First-principles data

crystal & space group & case & method & volume [Å³ per atom] & measured \\
\hline
AlGaO$_{3}$ & R$\bar{3}$ & under biaxial strain of -1.6% in the (0001) plane & GGA-PBE & 9.2 & - \\
ordered Cd$_{0.5}$Zn$_{0.5}$S & P3m1 & - & GGA-PBE & 23.1 & - \\
TaScO$_{4}$ & I$\bar{4}$m2 & +1.5% [100] uniaxial strain & r²SCAN & 13.3 & - \\
dhcp Al & P6$_{3}$/mmc & - & PET-OMat-S (machine-learned potential) & 16.4 & Al (Fm-3m): volume = 16.60 Å³/atom (diffraction) \\